Simulation summary

When Hf3Si5C4Ge4 [Pm] is calculated with PBEsol, the volume is 15 Å³/atom. When NiZrGe₂Si₂ [C2] is calculated with PET-OMat-S (machine-learned potential), the energy of formation is -0.1 eV/atom. When ordered Sn₀.₃₇₅Si₀.₆₂₅ [Cmm2] is calculated with SCAN, the volume is 25 Å³/atom. When Al₃PAs₂ [P3m1] is calculated with AM05, the calculated smallest direct gap is 2.134 eV. We ran SevenNet-0 (machine-learned potential) on Ge₂Si₅C₅ [Cm] (remark: without LO-TO splitting) and found that its top optical phonon is 1237 cm-1. We ran PBE on zinc-blende Si₀.₅Ge₀.₅ [F-43m] and found that its bulk modulus is 74 GPa. We ran GW (G₀W₀@PBE) on 1T-tin diselenide [P-3m1] ((0001) plane strained biaxially by +2%, remaining dimensions unchanged) and found that its calculated smallest direct gap is 0.928 eV. As measured, unstrained SnSe2 (P-3m1) has a smallest direct gap of 1.62 eV (optical measurement). We ran rev-vdW-DF2 on GeInSbS₄ [R3m] (constrained to the GeBiSbS₄ lattice) and found that its mean distance to the nearest neighbour is 2.631 Å and its mean distance from the In site to its 6 nearest neighbours is 2.698 Å. We ran PBEsol on ordered Ba₀.₅Ca₀.₅CuO₂ [Amm2] and found that its density of states within about 0.2 eV of the Fermi level is 0.187 states/eV per atom. We ran PBEsol on a sheet of Sb2S3 and found that its ionization energy is 5.4 eV. When tantalum arsenide (TaAs) [I4₁md] (under biaxial strain of -1% in the (001) plane) is calculated with PBEsol, the volume is 17 Å³/atom. We ran SevenNet-l3i5 (machine-learned potential) on ordered Hf₀.₇₅Zr₀.₂₅O₂ [P-4m2] and found that its volume is 11 Å³/atom. When ordered GaAs₀.₆Sb₀.₄ [R3m] is calculated with PBEsol, the energy of formation is -0.2 eV/atom. When CuPt-ordered GaP₀.₅As₀.₅ is calculated with GFN1-xTB (tight binding), the volume is 23 Å³/atom. When ordered Ta₀.₂Nb₀.₈C [R-3m] is calculated with PET-OMat-S (machine-learned potential), the lowest optical phonon at the zone centre (negative if imaginary) is 83.02 cm⁻¹. We ran PBE on YAH (yttrium orthoaluminate) and found that its hole mass (harmonic mean over directions) is 1.220 m_e. We ran PBE on HgTe [F-43m] (at 4 GPa) and found that its volume is 33 Å³/atom. As measured, HgTe (F-43m) at ambient pressure has a volume of 33.70 Å³/atom (diffraction). We ran r2SCAN on Sc₂YN₃ [C2/m] (under biaxial strain of +0.5% in the (001) plane) and found that its energy relative to the unstrained cell is 0.869 meV/atom and its mean in-plane stress, positive in tension is 2.203 GPa. We ran PBE on ordered Mg₀.₅Zn₀.₅O [R3m] ((0001) plane strained biaxially by +1.6%, remaining dimensions unchanged) and found that its energy relative to the unstrained cell is 5.387 meV/atom and its mean in-plane stress, positive in tension is 4.448 GPa. When Sn3C6Si [R3m] is calculated with PET-OMAD-S (machine-learned potential), the volume is 13 Å³/atom. We ran PBE on ordered Ba₀.₅Sr₀.₅Hf₀.₅Ti₀.₅O₃ [F-43m] and found that its mean electron mass is 0.66 m_e. We ran r2SCAN on RuHfBa₂O₆ [Fm-3m] and found that its energy of formation is -2.9 eV/atom. When Mn2Ta2O7 [Fd-3m] (spins ferromagnetic) is calculated with r2SCAN (remark: doubtful: it includes the strain energy of another functional's geometry), the energy of formation is -2.7 eV/atom. We ran LDA on ZB indium arsenide (-0.75% uniaxial strain parallel to [111]) (remark: without LO-TO splitting) and found that its top optical phonon is 217 cm-1. As measured, unstrained InAs (zinc blende, F-43m) has a highest zone-centre phonon of 217.3 cm⁻¹ (300 K, Raman).